First-principles data

crystal	space group	case	theory	remark	enthalpy of formation [eV atom⁻¹]	measured
Ge₂Bi₂STe₄	Cm, monoclinic	-	PBEsol	-	-0.09	-
ZnMg₂Te₃	I-4m2, tetragonal	-	PET-MAD-S 1.6 (machine-learned potential)	-	-0.91	-
Zn₂NiPd	P4/mmm, tetragonal	-	PET-OMat-S (machine-learned potential)	-	-0.39	-
Al₃Ga₂BN₆	P3m1, trigonal	-	PBE	-	-0.87	-
Ni₈SiGe₃	P-6m2, hexagonal	-	LAK	doubtful: it includes the strain energy of another functional's geometry	-0.20	-
MgZn3O4	Cc	-	SevenNet-0 (machine-learned potential)	-	-1.77	-
Al₂GaInO₆	Cm, monoclinic	-	PBE	doubtful: it includes the strain energy of another functional's geometry	-2.28	-
Pb₂NaTlI₆	P4/mmm, tetragonal	-	PBEsol	-	-0.72	-
MoW₂NbS₈	Pmm2, orthorhombic	-	PBE	doubtful: it includes the strain energy of another functional's geometry	-1.03	-
Ti₄Zr₃N₇	R3m, rhombohedral	-	PBE	-	-1.70	-
Zr3HfO8	Amm2	-	PBE	doubtful: it includes the strain energy of another functional's geometry	-3.36	-
Fe3Sn	P63/mmc	spins ferromagnetic	PBEsol	-	0.01	-
Mo₂TaN₃	P6₃/mmc, hexagonal	-	PET-MAD-S 1.6 (machine-learned potential)	-	-0.71	-
ReWS₄	P-6m2, hexagonal	-	LDA	doubtful: it includes the strain energy of another functional's geometry	-0.74	-
L10 PtCo	P4/mmm, tetragonal	FM ordering	PBEsol	doubtful: it includes the strain energy of another functional's geometry	-0.06	-
ScTaO4	P-4m2	-	LAK	-	-3.41	-
LiF	-	-	r²SCAN	-	-3.23	formation enthalpy -616.9 kJ/mol (298 K, NIST-JANAF thermochemical tables)
Al₇Fe₄La₃	Immm, orthorhombic	-	PBE	-	-0.24	-
PtTi₂Se₂Te₄	P3m1, trigonal	-	rev-vdW-DF2	-	-0.70	-
NbMnSi₂	P2₁, monoclinic	-	PBEsol	-	-0.41	-
TiHf₂N₃	C2/m, monoclinic	-	PBEsol	-	-1.96	-
Zn₃PAs	P-6m2, hexagonal	-	PBEsol	-	-0.08	-
ScSbSe₂Te	R3m, rhombohedral	-	PBE+D3(BJ)	-	-0.81	-
Ga₈P₃As₅	Amm2, orthorhombic	-	PET-OMat-S (machine-learned potential)	-	-0.36	-
SnTiCa₂O₆	P4/mmm, tetragonal	-	r²SCAN	doubtful: it includes the strain energy of another functional's geometry	-2.84	-
MoZrO₅	Pmn2₁, orthorhombic	-	PBE	-	-2.51	-
AuCs₂PI₆	P4/mmm, tetragonal	-	PBEsol	-	-0.83	-
cubic ZrCaO₃	Pm-3m, cubic	Cmmm symmetry prior to relaxation	r²SCAN	doubtful: it includes the strain energy of another functional's geometry	-3.45	ZrCaO3 (Pnma): formation enthalpy -3.662 eV/atom (298 K, Kubaschewski's thermochemical tables)
Ti3GaN4	Pm-3m	-	PET-OMat-S (machine-learned potential)	-	-1.24	-
Co₂Lu₃Si₃	Cmcm, orthorhombic	-	PBE	-	-0.78	-
RbTe₂Se₆	R-3m, rhombohedral	-	r²SCAN	-	-0.07	-
Bi2Sb2SeTe5	Cm	-	r2SCAN+rVV10	doubtful: it includes the strain energy of another functional's geometry	-0.20	-